Simulation summary

r2SCAN gives trigonal Mg2Zn4S3Se3 [#156] a formation energy of -1.09 eV per atom. PET-OMat-S (machine-learned potential) predicts that WMoO6 [P4/mmm] (at 6 GPa) (remark: without LO-TO splitting) has a highest zone-center phonon of 993 cm⁻¹. r2SCAN predicts that anatase (titanium(IV) oxide) (-0.8% biaxial strain in the (100) plane) has an electron effective mass of 0.62 electron masses. In experiments on unstrained TiO2 (anatase, I41/amd), the electron mass is 1 m_e (single crystal). PBE+D3(BJ) gives hexagonal ordered GaTe0.5Se0.5 [#187] (at 4 GPa) a lattice constant a of 3.835 Å, a lattice constant c of 15.53 Å, a density of 5.810 g/cm³, a mean distance to the nearest neighbour of 2.473 Å, a shortest distance from Te to its first shell of neighbours of 2.601 Å and a longest distance from Te to its first shell of neighbours of 2.601 Å. PBE predicts that orthorhombic WZrGe2Si2 [#38] has a density of 8.304 g/cm³, a mean distance to the nearest neighbour of 2.736 Å, a lattice constant a of 9.481 Å, a lattice constant b of 4.768 Å, a lattice constant c of 8.431 Å and a mean distance from the Zr site to its 10 nearest neighbours of 2.772 Å. HSE06@PBE predicts that CdS [P63mc] (+1.5% biaxial strain in the (10-10) plane, other dimensions held) has a computed band gap of 1.94 eV. Experimentally, unstrained CdS (phase not stated) has a band gap of 2.42 eV (direct, bulk). PBE gives tetragonal lead titanium manganese oxide Pb2TiMnO6 [#123] (+1% biaxial strain in the (001) plane) a density of states within about 0.2 eV of the Fermi level of 0.175 states/eV per atom, a spin polarisation near the Fermi level of 91.42 %, a largest spin moment on one atom of 2.754 μB, an energy relative to the unstrained cell of 1.939 meV/atom and a mean in-plane stress, positive in tension of 2.713 GPa. PBEsol predicts that a freestanding sheet of hafnium vanadium selenide Hf3VSe8 (+0.8% biaxial strain in its plane) (remark: doubtful: the average over energy may be far from the value at the Fermi level itself, and can even change the other way) has a density of states within about 0.2 eV of the Fermi level of 0.487 states/eV per atom. PBE predicts that a freestanding sheet of Sb4Ga2Se6Te3 (+1% biaxial strain in its plane) (remark: doubtful) has an electron affinity of 4.50 eV. PBEsol+D3 predicts that rutile MgF2 [P42/mnm] (+0.8% uniaxial strain along [110]) has an electron effective mass of 0.52 electron masses. PBE gives rock-salt hafnium(IV) carbide a lattice constant a of 4.652 Å, a density of 12.57 g/cm³ and a mean distance to the nearest neighbour of 2.326 Å. When HfC (Fm-3m) is measured, a = 4.64 Å (powder, X-ray diffraction) and the density is 12.7 g/cm³ (cubic). rev-vdW-DF2 gives trigonal manganese tin nitride MnSnN2 [#156] a magnetic moment of 0.59 μB per atom. PBE gives monoclinic ordered Sn0.0625Si0.25Ge0.6875 [#6] a volume of 23.7 Å³ per atom. LDA predicts that orthorhombic titanium tantalum niobium carbide TiTa2NbC4 [#65] has a density of states within about 0.2 eV of the Fermi level of 0.325 states/eV per atom. r2SCAN predicts that rhombohedral ordered In0.75Ga0.25P [#160] has a lattice constant a of 4.096 Å, a lattice constant c of 40.24 Å, a density of 4.585 g/cm³ and a mean distance to the nearest neighbour of 2.479 Å. PBEsol gives tetragonal La2Co2O3Se2 [#139] (no spin) a volume of 14.9 Å³ per atom. In experiments on La2Co2O3Se2 (I4/mmm), the volume is 16.84 Å³/atom (300 K, diffraction).